Simulation summary

Compound; Symmetry; Case; observed; Theory; V/N [Å^3/atom]
CdIrLi₂; No. 216; -; -; DFT (PBEsol); 15.1
MnGe3S2Se2; Imm2; -1.5% biaxial strain in the (001) plane; -; DFT (PBE); 20.3
BiCuTeSe; No. 26; +1% biaxial strain in the (100) plane; -; PET-OMat-S (machine-learned potential); 29.1
NbSr₂LaO₆; No. 123; -; -; SevenNet-0 (machine-learned potential); 16.4
GaAl2N3; Cm; Cm order with 39% unlike pairs; -; DFT (PBE); 11.0
Ge7Si5; Cm; -; -; PET-OMat-S (machine-learned potential); 22.2
In₈TeSSe₆; No. 8; -1.6% biaxial strain in the (100) plane; -; r2SCAN+D3(BJ); 29.4
Lu₂YScO₆; No. 155; at 6 GPa; -; DFT (PBE); 13.4
PbSiCSn; P3m1; at 2 GPa; -; rev-vdW-DF2; 20.3
TiTaSiGe; Pmmn; -; -; r2SCAN meta-GGA; 15.7
LuNaSe₂; No. 166; -; -; DFT (PBE); 25.1
MgSiN₂ (magnesium silicon nitride); No. 166; -; -; DFT-LDA; 8.2
FeNi₃; No. 187; -; FeNi3 (Pm-3m): volume = 11.14 Å³/atom (diffraction); EAM (force field); 11.1
TiVO4; Cmmm; +1.5% uniaxial strain along [001]; -; PET-OMat-S (machine-learned potential); 10.5
FeMnBa₂O₆; No. 123; +1% biaxial strain in the (001) plane; -; DFT (PBEsol); 11.9
chalcopyrite CGSe; No. 122; +3% biaxial strain in the (001) plane; unstrained CuGaSe2 (I-42d): volume = 21.76 Å³/atom (293 K, diffraction); PET-OMAD-S+D3(BJ) (machine-learned potential); 21.1
CuRuTaTi; No. 216; -; -; PET-OMAD-S (machine-learned potential); 14.7
SiO₂ (silicon(IV) oxide); No. 139; at 3 GPa; SiO2 (P3221) at ambient pressure: volume = 13.03 Å³/atom (diffraction); SevenNet-0 (machine-learned potential); 17.4
h-boron nitride; No. 194; at 6 GPa; BN (P63/mmc) at ambient pressure: volume = 9.04 Å³/atom (diffraction); rev-vdW-DF2; 8.0
InGa₅As₆; No. 156; -; -; r2SCAN meta-GGA; 23.7
Cd₄SSe₃; No. 25; -; -; rev-vdW-DF2; 24.4
PbYPI₂; No. 187; at 2 GPa; -; PET-OMAD-S+D3(BJ) (machine-learned potential); 35.6
W2MoN3; Amm2; -3% biaxial strain in the (010) plane; -; DFT (PBE); 9.9
Cd2SeTe; R-3m; -; -; DFT (PBEsol); 24.8
Sc3AlN4; C2/m; -0.8% biaxial strain in the (001) plane; -; DFT (PBEsol); 10.4
Zn₂HgS₃; No. 156; -0.5% biaxial strain in the (0001) plane; -; Stillinger-Weber (force field); 21.4
Pb₂SbBr; No. 156; +1.5% biaxial strain in the (0001) plane; -; r2SCAN meta-GGA; 39.1
Zn₃HgCd₂S₆; No. 156; -; -; DFT (PBEsol); 22.0
GaInN₂; No. 156; +1.5% biaxial strain in the (0001) plane; -; DFT-LDA; 13.3
Al₆P₅As; No. 156; +2% biaxial strain in the (0001) plane; -; DFT (PBEsol); 21.5
CdIn2O4; Imma; +1.5% biaxial strain in the (001) plane; unstrained CdIn2O4 (Fd-3m): volume = 13.75 Å³/atom (diffraction); DFT (PBEsol); 14.0
CrTi₄N₅; No. 166; at 3 GPa; -; MACE-MPA-0 (machine-learned potential); 9.2